Computed values

In experiments on AgCl (Fm-3m), the volume is 21.33 Å³/atom (diffraction). We ran DFT-r2SCAN on rock-salt AgCl (space group Fm-3m) and found that its volume is 21.3 Å³ per atom.